Computed values

formula  symmetry  system  method  result  measured
monoclinic scandium aluminum nitride Sc5Al3N8  C2/m, No. 12  neutral Al monovacancy (VAl) (site 2 of 2), 32 atoms per supercell, pure elements as reference  PET-OMat-S (machine-learned potential)  formation energy E_f 7.7 eV  -
Hg3Zn2Te5  Imm2  -  Stillinger-Weber (force field)  volume 31 Å³ per atom  -
SrGa2Al2  C2/m  -  GGA-PBE  D(E) averaged from about 0.2 eV below to about 0.2 eV above EF 0.239 states/eV per atom  -
A15 Ti3Ir  -  neutral Ti monovacancy (VTi), Ti-rich case, periodic cell with 32 atoms  r²SCAN  formation energy E_f 2.4 eV  -
rock-salt vanadium carbide(001) surface  -  10.3 Å thin film  r²SCAN  avg. NN distance rNN 2.013 Å; distance between the top and bottom atomic planes of the slab 8.394 Å; minimum atomic pair distance r_min 1.936 Å  -
cubic rubidium hexabromotellurate  -  -  HSE06@PBE  theoretical largest Eg near the Fermi energy 2.661 eV; theoretical energy of the lowest unoccupied state relative to the highest occupied state 2.661 eV  optical gap 2.07 eV (powder, UV-visible absorption edge)
marcasite-type RuTe2  Pnnm  (010) surface, 6.4 Å film  HSE06@PBE  CBM depth below vacuum 4.8 eV  -
trigonal sodium lithium hydride NaLi2H3(10-10) surface  P-3m1, No. 164  13.1 Å thin film  MACE-MPA-0+D3(BJ) (machine-learned potential)  surface energy 1.1 J m⁻²  -